r²SCAN run on MnCoFe2Pd6Ni6 (I4mm) finished: volume = 12.7 Å³ per atom
HSE run on monoclinic Pb8Se5S (C2/m, monoclinic) finished: volume = 29.4 Å³ per atom
r²SCAN run on monoclinic Tl4Ga4S6TeSe (Cm, monoclinic) finished: volume = 25.0 Å³ per atom
r²SCAN run on orthorhombic CGeSi3 (Imm2, orthorhombic) finished: volume = 15.9 Å³ per atom
PET-MAD-S 1.6 (machine-learned potential) run on rhombohedral In3Te (R-3m, rhombohedral) finished: volume = 29.5 Å³ per atom
rVV10 run on 14H-PbI2 finished: volume = 42.7 Å³ per atom [expt.: PbI2 (R-3m): volume 41.84 Å³/atom (diffraction)]
rev-vdW-DF2 run on SiTe (R-3m) finished: volume = 26.3 Å³ per atom
r²SCAN run on orthorhombic Ta5W (Cmmm, orthorhombic) finished: volume = 17.6 Å³ per atom
r²SCAN run on cubic Ta2NbRu (Fm-3m, cubic) finished: volume = 16.6 Å³ per atom
r2SCAN+D3(BJ) run on monoclinic Bi3SbSe2Te4 (Pm, monoclinic) finished: volume = 32.5 Å³ per atom
PET-OMAD-S (machine-learned potential) run on monoclinic Ta2W4GaB7 (C2, monoclinic) finished: volume = 10.5 Å³ per atom
GGA-PBEsol run on triclinic HfZr4N (P-1, triclinic) (remark: doubtful: it relaxed to a cell whose proportions differ from the given one's by over 8%) finished: volume = 19.2 Å³ per atom
GGA-PBEsol run on monoclinic ZrTi2Pd3GeSi2 (Cm, monoclinic) finished: volume = 17.2 Å³ per atom
r²SCAN run on rock-salt AlAs (Fm-3m) finished: volume = 18.2 Å³ per atom [expt.: AlAs (F-43m): volume 22.67 Å³/atom (diffraction)]
vdW-DF2 run on monoclinic Mo3S4Te2 (Cm, monoclinic) finished: volume = 23.0 Å³ per atom
r2SCAN+rVV10 run on tetragonal SrMgPdGe2 (I-4m2, tetragonal) finished: volume = 20.5 Å³ per atom
rev-vdW-DF2 run on orthorhombic NbMoS4 (Pmmn, orthorhombic) finished: volume = 18.6 Å³ per atom
HSE run on monoclinic HfZr2N3 (P2_1/m, monoclinic) finished: volume = 11.8 Å³ per atom
r²SCAN run on tetragonal YB2C2 (I4/mcm, tetragonal) finished: volume = 10.2 Å³ per atom
DFT-LDA run on monoclinic In2Te3 (C2/m, monoclinic) finished: volume = 29.4 Å³ per atom [expt.: In2Te3 (F-43m): volume 35.18 Å³/atom (diffraction)]
GGA-PBEsol run on orthorhombic CaYCu2Ga4 (Amm2, orthorhombic) finished: volume = 17.3 Å³ per atom
DFT-LDA run on tetragonal Nb2WGe2 (P4/mbm, tetragonal) finished: volume = 15.8 Å³ per atom
DFT-LDA run on tetragonal CsKPdH2 (I4mm, tetragonal) finished: volume = 21.7 Å³ per atom
r²SCAN run on orthorhombic ZrNb2C3 (Immm, orthorhombic) finished: volume = 11.8 Å³ per atom
PET-MAD-S 1.6 (machine-learned potential) run on trigonal RaAs2O6 (P-31m, trigonal) finished: volume = 14.0 Å³ per atom
r²SCAN run on In3AlN2As2 (Pm) finished: volume = 22.2 Å³ per atom
GGA-PBEsol run on ScNiGe (Pnma) finished: volume = 15.1 Å³ per atom
WC run on Ta2WSn (Ama2) finished: volume = 17.6 Å³ per atom
r²SCAN run on triclinic Mg2TiO4 (P-1, triclinic) finished: volume = 11.6 Å³ per atom
HSE06+D3 run on Nb2O5 (Pmmn) finished: volume = 13.7 Å³ per atom [expt.: Nb2O5 (C2/c): volume 11.91 Å³/atom (diffraction)]
DFT-LDA run on orthorhombic BaGa2Al4 (Cmmm, orthorhombic) finished: volume = 20.2 Å³ per atom
GGA-PBEsol run on tetragonal Y3Zn2Ga (P4/mmm, tetragonal) finished: volume = 21.9 Å³ per atom